DFT results

r²SCAN gives CsNpO4 (P4/mmm) a crystal density of 6.31 g/cm3, a formation energy with respect to competing phases of -2 meV per atom and a crystal binding energy relative to isolated atoms of 5.35 eV atom⁻¹.
HSE06+D3 gives cooperite (PtS) a theoretical Eg^dir of 1.91 eV and a crystal density of 10.49 g/cm3. As measured, PtS (P42/mmc) has a band gap of 0.64 eV (thermal gap) and a density of 10.25 g/cm³.
r²SCAN+U predicts that Fe(OH)F2 (I4_122) has a max. atomic moment of 4.07 Bohr magnetons, a saturation magnetization of 0.00 T and an energy gain of the FM state over the most stable alternative spin configuration of -106 meV per magnetic atom.
r²SCAN+rVV10 gives TlLuZr2S6 (P6_3/mcm) a ΔEf of -1.7 eV atom⁻¹.
PBE gives VO2 (C2/m) a crystal density of 2.68 g/cm3, a formation energy with respect to competing phases of 5 meV per atom and a crystal binding energy relative to isolated atoms of 6.24 eV atom⁻¹. As measured, VO2 (P21/c) has a density of 4.654 g/cm³ and a cohesive energy of 5.96 eV per atom (heats of formation).
r²SCAN+rVV10 predicts that Cs2HfO3 (C2/m) has a ΔEf of -2.6 eV atom⁻¹.
r²SCAN+rVV10 predicts that CdI2-type VI2 (P-3m1) has a theoretical bandgap energy of 2.2 eV.
r²SCAN gives GdRh4Cd5 (P4/m) a ΔEf of -0.3 eV atom⁻¹.
a Pourbaix diagram (r²SCAN, with tabulated energies of ions and oxides) predicts that KSmPdO3 (C2/m) has a maximum fraction of atoms other than O and H dissolved or released as gas at pH 7 between −0.7 and 0.7 V of 67 %, a volume of O-bearing solid corrosion products normalised to the parent volume where the parent is least stable in the −0.7 to 0.7 V window at pH 7 of 0.0 and a highest energy above the Pourbaix hull at pH 7 for potentials from −0.7 to 0.7 V of 0.94 eV atom⁻¹.
r²SCAN+D4 predicts that H3P2O2Cl3 (Cm) has a ΔEf of -0.9 eV atom⁻¹.
r²SCAN+D4 gives ZrTeSe (P3m1) a theoretical isolated monolayer bandgap of 0.17 eV.
r²SCAN+U+rVV10 predicts that LiMnO2 (Pmmn) has a crystal density of 4.29 g/cm3 and a formation energy with respect to competing phases of 13 meV per atom. In experiments on it, the density is 4.2 g/cm³ (orthorhombic).
PBE gives MgSiF6 (Fm-3m) a net spin moment of 0.0 μB/atom.
HSE06 gives BPS4 (I222) a theoretical Eg^dir of 4.00 eV, a crystal density of 1.66 g/cm3 and a formation energy with respect to competing phases of -47 meV per atom. When BPS4 (alloy, Ibam) is measured, the band gap is 3.3 eV (UV-vis-NIR spectroscopy). When BPS4 (α, orthorhombic, I222) is measured, the density is 2.12 g/cm³ (calculated from measured lattice parameters, X-ray).
r²SCAN gives CsAg2As (I4_1/amd) an atomic volume of 35 Å³ per atom.
r²SCAN+D4 gives C4O4N2SBr2 (C2/c) a theoretical bandgap energy of 2.2 eV.